formula & symmetry & system & experiment & theory & remark & result \\
\hline
TiHf4NbC6 & P3m1 & - & - & AM05 & - & N(E) within ~0.4 eV of E_F 0.212 states/eV per atom \\
Ni5Al & Pmmn & - & - & HSEsol & - & calculated VBM–CBM gap 0.0 eV \\
BaMg11Zn & P-1 & - & - & r²SCAN & - & length of lattice vector a 5.835 Å; b-axis lattice constant 7.901 Å; lattice constant c 7.914 Å \\
Au4Ag3Sn2 & C2/m & (100) surface, 8.7 Å film & - & HSE06 & - & N(E) within ~0.2 eV of E_F 0.216 states/eV per atom \\
NbW2Mo4 & I4mm & - & - & vdW-DF3-opt2 & - & N(E) within ~0.2 eV of E_F 0.440 states/eV per atom \\
Rh2CuSi & P4/mmm & neutral point defect Rh_Cu, 32-atom cell, from the pure elements & - & GGA-PBEsol & - & energy of formation 1.2 eV \\
WMo2Al8 & C2/m & point defect Hg_Al (next to 8 Al, 3 Mo and 1 W), 1 in 24 & - & PET-MAD-S 1.6 (machine-learned potential) & - & substitution energy 1.9 eV \\
Ag2TeSeS & Cm & - & - & r²SCAN & - & N(E) within ~0.4 eV of E_F 0.381 states/eV per atom; ΔH_mix relative to Ag2Te2S (C2/m) and Ag2Se2S (C2/m) -0.850 meV per atom \\
BTO (001) & C2/c & 5.9 Å film & - & r²SCAN+D3(BJ)-ATM & - & surface energy σ 0.7 J/m^2 \\
Ag2CdSiS4 & I-42m & (100) surface, 11.0 Å film & bulk Ag2CdSiS4 (Pmn21): band gap 2.56 eV (powder, diffuse reflectance) & LDA & - & calculated VBM–CBM gap 1.0 eV \\
Nb6WC2N5 & P1 & neutral point defect v_Nb (site 5 of 6), 28-atom cell & - & TM & - & N(E) within ~0.4 eV of E_F 0.327 states/eV per atom \\
SrCuGe & P63/mmc & neutral Ge-on-Cu antisite, 24-atom cell & - & r²SCAN & - & mean outward relaxation of the nearest neighbours around the defect 0.051 Å; largest host-atom relaxation distance 0.060 Å \\
Hf6NiSe2 & P-62m & (10-10) surface, 6.3 Å film & - & HSE06 & - & WF 3.8 eV \\
HfTi2Bi & P21/m & - & - & GGA-PBEsol & - & volume 20 Å³ per atom \\
Sn2SSe3 & P1 & point defect Te_Se (site 5 of 6), 1 in 12 & - & rVV10 & - & calculated largest gap near E_F 0.244 eV; calculated E_LUMO − E_HOMO 0.244 eV \\
Ba3Au2Zn2As4 & P-3m1 & Co substituting for Au, 1 in 6 & - & GGA-PBEsol & - & substitution energy 1.3 eV \\
NpCu2Ge2 & I4/mmm & (100) surface, 8.0 Å film & - & MACE-MPA-0 (machine-learned potential) & - & surface energy σ 1.3 J/m^2 \\
Mg5Y (101) & P4/mmm & 10.0 Å film & - & LDA & - & N(E) within ~0.2 eV of E_F 0.824 states/eV per atom \\
InSb2Te4 & R-3m & sheet, 2 layers & - & rev-vdW-DF2 & doubtful: two programs disagree under rev-vdW-DF2 & energy of cleavage 0.4 J/m^2 \\
CuAl3P2Se2 & P-4m2 & point defect Sn_P, 1 in 8 & - & GGA-PBEsol & - & substitution energy 2.6 eV \\
R-niobium(V) oxide & - & point defect P_O (next to 3 Nb), 1 in 30 & undoped Nb2O5 (phase not stated): band gap 3.49 eV (approximate) & DSH & - & calculated largest gap near E_F 2.979 eV; calculated E_LUMO − E_HOMO 2.979 eV; net magnetic moment of the simulation cell (spin only) 1 μB; maximum spin magnetic moment on a single atom 0.524 μB \\
Rb2YScS4 & P-3m1 & (11-20) surface, 5.9 Å film & - & BEEF-vdW & - & IP 4.3 eV \\
In5Ga2As7 & P1 & point defect Ge_As (site 7 of 7), 1 in 14 & - & r²SCAN & - & calculated E_LUMO − E_HOMO 0.000 eV \\
WMoSi2C4 & P3m1 & (11-20) surface, 7.7 Å film & - & r²SCAN & - & IP 4.8 eV \\
Ta5Mn4Fe & P4/mmm & - & - & HISS & - & net magnetic moment μ 0.1 Bohr magnetons per atom \\
chalcopyrite silver indium sulfide & - & point defect Ti_In, 1 in 10 & - & SCAN+rVV10 & doubtful: it includes the strain energy of another functional's geometry & substitution energy -1.4 eV \\
Mg3Hf2TiN6 (100) & C2/m & 19.8 Å film & - & GGA-PBEsol & - & surface energy σ 1.2 J/m^2 \\
β-TaNO & P21/c & (110) surface, 10.5 Å film & - & HLE17 & - & IP 6.9 eV \\
TiGe & - & slab cut parallel to the (001) plane, about 9 Å thick, with Zr for the outermost Ti & - & MS1 & - & N(E) within ~0.2 eV of E_F 0.342 states/eV per atom \\
Ca4Pd2Au (10-11) & R-3m & 12.7 Å film & - & r²SCAN & - & surface energy σ 0.8 J/m^2 \\
TiNiSi-type LaPdSn & - & - & a = 7.638, b = 4.735, c = 7.994 Å (single crystal, single-crystal X-ray diffraction, on the paper's own axes) & r²SCAN & - & length of lattice vector a 7.705 Å; b-axis lattice constant 4.778 Å; lattice constant c 8.010 Å \\
V6Cr5Al & Immm & Fe substituting for V (next to 2 Al, 6 Cr and 6 V), 8.33% Fe & - & HSE06 & - & N(E) within ~0.4 eV of E_F 0.504 states/eV per atom \\